- scheelite-type HfGeO4: r²SCAN, at 300 K with vibrations volume at 300 K with vibrations by r2SCAN 10.42 Å³ per atom; vs experimental value: volume 10.34 Å³/atom (diffraction)
- ScMg4Ni2 in I4/mmm, no spin: r2SCAN meta-GGA volume 17.3 Å³ per atom
- HgAs2O6 in P-31m: r2SCAN meta-GGA volume 11.5 Å³ per atom; vs experimental value: volume 11.28 Å³/atom (293 K, diffraction)
- LiSbTeO6 in P-31c: r2SCAN meta-GGA density 5.32 g/cm³, energy above competing phases 0 meV/atom, cohesive energy 4.05 eV/atom
- Ni3P in I-4: r2SCAN meta-GGA magnetic moment 0.00 μB per atom
- Al2S3 in Imm2: HSE06 hybrid DFT calculated band gap 2.95 eV; vs experimental value: Al2S3 (wurtzite): band gap 4.1 eV (298 K)
- MnNi7 in Fm-3m, j: 0.2, double counting: fixed, bands: pbesol, kelvin: 600: PBEsol+DMFT at 600 K with J = 0.2 eV and a fixed double counting magnetic ions' share of the states at the poorer edge of the gap by DMFT, taken as 0 if there is no gap or a wide band sets it 0.00 %
- TlFeO3 in Pnma: PBEsol+DMFT at 600 K, paramagnetic largest instantaneous local moment along one axis by DMFT 4.71 μB, paramagnet's largest lasting local moment along one axis by DMFT 4.67 μB, gap of the paramagnet by DMFT 0.0 eV
- Na2BO2(OH) in Pnma: HSE06 hybrid DFT calculated least direct gap 5.73 eV
- AlN in F-43m: GW (G₀W₀@r²SCAN) calculated band gap 5.35 eV; vs experimental value: band gap 5.34 eV (zincblende)
- SrAl2O4 in C2: r2SCAN meta-GGA magnetic moment 0.00 μB per atom
- NaScTiO4 in Pmc21: the RPA on the volume (on PBEsol's orbitals) volume by the RPA 11.05 Å³ per atom
- Zr5Se8 in Cm: r²SCAN+rVV10 volume 23.6 Å³ per atom
- Gd2S3-type Sc2O3 in Pnma: r2SCAN meta-GGA bulk modulus 182 GPa; vs experimental value: Sc2O3 (Ia-3): bulk modulus 188 GPa (isothermal)
- MnSn in P4/nmm: r2SCAN meta-GGA density 7.33 g/cm³, energy above competing phases 147 meV/atom, cohesive energy 3.15 eV/atom, states at Fermi level 0.52 per eV per atom
- NaCaNiH6 in F-43m: the RPA on a reaction (on r²SCAN's orbitals) energy to give off H2 by the RPA -0.20 eV per molecule
- Sr2SF2 in P-3m1: r2SCAN meta-GGA volume 20.7 Å³ per atom
- Th3Si4(100) surface in Immm: r2SCAN meta-GGA surface energy 1.09 J/m²
- SrRh6As4 in P-6m2, compare: mixture: LDA against the same mixture relaxed again energy in LDA above the mixture of its competing phases -35 meV per atom
- C14 TiMn2(0001) surface: r2SCAN meta-GGA surface energy 2.55 J/m²
- BaAu3Sb in Cmcm: r2SCAN meta-GGA bulk modulus 69 GPa
- NaCN2H in Pbcm: r²SCAN+rVV10 magnetic moment 0.00 μB per atom
- Zr6CoAl2 in P-62m: r2SCAN meta-GGA (remark: the magnetic order is undecided) magnetic moment 0.14 μB per atom
- geikielite (MgTiO3) in R-3: HSE06 hybrid DFT calculated least direct gap 5.33 eV; vs experimental value: band gap 3.7 eV (298 K)